We ran r2SCAN+D3(BJ) on rhombohedral PbLu2I2 (R-3m) and found that its V/N is 33.8 A^3/atom. When Pb3SnS4 (R-3m) is calculated with SevenNet-0 (machine-learned potential), the V/N is 26.6 A^3/atom. We ran optB88-vdW on Zr2S2SeTe (P3m1) and found that its V/N is 25.5 A^3/atom. When tetragonal B3N2As (I-4m2) is calculated with GFN1-xTB (tight binding), the V/N is 8.2 A^3/atom. We ran r2SCAN+D3(BJ)+SOC on orthorhombic Cu2SiSe3 (Imm2) (pressure: 2 GPa) and found that its V/N is 19.8 A^3/atom. When NbMoGe4 (C2/m) is calculated with PET-OMat-S (machine-learned potential), the V/N is 16.0 A^3/atom. In the lab, unstrained CuLaO3 (R-3c) shows a volume of 11.54 Å³/atom (diffraction). We ran r2SCAN meta-GGA on rhombohedral CuLaO3 (R-3c) (-1.2% uniaxial strain parallel to [0001]) and found that its V/N is 11.4 A^3/atom. We ran DFT-LDA on cubic Hf2TaZr (Fm-3m) and found that its V/N is 19.6 A^3/atom.